DFT results

Task: estimate the DFT-r2SCAN result for CuGa3O5 (P-6m2) (no spin).
Answer: E_form -1.76 eV/atom

Task: estimate the DFT-r2SCAN result for HfMn2C2 (R-3m, no. 166).
Answer: E_form -0.32 eV/atom

Q: What does DFT-r2SCAN give for the (0001) Ir3B surface (R-3c, no. 167)?
A: The work function Φ is 5.66 eV.

Q: What does r2SCAN+rVV10 give for LaHfSbO6 (P2/c, no. 13)?
A: The cell volume per atom is 13.1 Å3/atom.

Q: What does DFT-r2SCAN give for Ru3Pt3Ga (R-3m, no. 166)?
A: The cell volume per atom is 14.3 Å3/atom.

Experiment gives NbN (Fm-3m) a bulk modulus of 292 GPa (single crystal, from measured single-crystal elastic constants).
Q: What does DFT-r2SCAN give for NbN (Fm-3m, no. 225)?
A: The incompressibility is 325 GPa.

Q: What does DFT-r2SCAN give for Ca3La2N4 (P-1, no. 2)?
A: The cell volume per atom is 19.4 Å3/atom.

Q: What does DFT-HSE06 give for post-perovskite CaPtO3?
A: The calculated smallest direct band-gap energy Eg,dir is 3.24 eV and the calculated E_gap with SO coupling is 3.16 eV.

Q: What does DFT-HSE06 give for BaV3NS4 (Pmmn, no. 59)?
A: The total magnetic moment per atom is 0.00 μB/atom.

Q: What does r2SCAN+rVV10 give for TaCo3CuAs4 (R3m)?
A: The calculated band gap is 0.00 eV.

Q: What does the RPA on formation and cohesion (on r2SCAN's orbitals) give for LiCaAs (Pnma, no. 62) (remark: from grey As)?
A: The RPA formation energy is -1.18 eV/atom.

Q: What does r2SCAN+U give for SrErCuFeO5 (P4mm, no. 99)?
A: The density is 6.82 g/cm³ and the formation energy ΔEcp relative to the most competing phases is 11 meV/atom.